{"compound": "(1 1 2)-oriented Nb₁₀ZnAl₄ surface", "space_group": "#87", "method": "r2SCAN", "surface energy per unit area [J/m2]": 2.14}
{"compound": "Mn5Pt5Sb4", "space_group": "I-4", "system": "(110) surface", "method": "r2SCAN", "surface energy per unit area [J/m2]": 0.59}
{"compound": "ZrNb21S36F7", "space_group": "Cm", "system": "no spin", "method": "r²SCAN+rVV10", "V/N [A^3/atom]": 24.4}
{"compound": "NaAgMgSiO₄", "space_group": "#7", "method": "r2SCAN", "V/N [A^3/atom]": 12.8}
{"compound": "Sc5CN4", "space_group": "I4/m", "method": "r2SCAN", "ρ [g cm⁻³]": 4.18, "energy relative to competing phases [meV atom⁻¹]": 101, "E_coh per atom [eV/atom]": 6.45, "total DOS at the Fermi energy [per eV per atom]": 0.28}
{"compound": "Y₂Fe₃Co", "space_group": "#166", "method": "r2SCAN", "total magnetic moment per atom [Bohr magnetons per atom]": 1.14}
{"compound": "BaPt₅", "space_group": "#191", "method": "r2SCAN", "ρ [g cm⁻³]": 15.90, "energy relative to competing phases [meV atom⁻¹]": -90, "E_coh per atom [eV/atom]": 5.64, "total DOS at the Fermi energy [per eV per atom]": 0.50, "experimental value": "density 16.21 g/cm³ (CaCu5 type, X-ray density, X-ray powder diffraction)"}
{"compound": "Pb₂Sc₁₄N₁₀S₃", "space_group": "#187", "method": "r2SCAN", "formation energy from the elements [eV/atom]": -1.94}
{"compound": "NbBe₃", "space_group": "#194", "method": "r2SCAN", "mean formation energy of a set of vacancies [eV]": 2.06}
{"compound": "(1 1 2)-oriented MgPt₅Si surface", "space_group": "#123", "method": "RPBE", "E_ads(H) from RPBE [eV]": -0.49}
{"compound": "Y₁₅Ga₃TeS₁₁", "space_group": "#1", "method": "r2SCAN", "calculated band gap Eg [eV]": 0.00}
{"compound": "MgTa2O6", "space_group": "P42/mnm", "method": "r2SCAN", "bulk modulus B [GPa]": 194, "experimental value": "bulk modulus 205.8 GPa (powder, high-pressure synchrotron X-ray diffraction)"}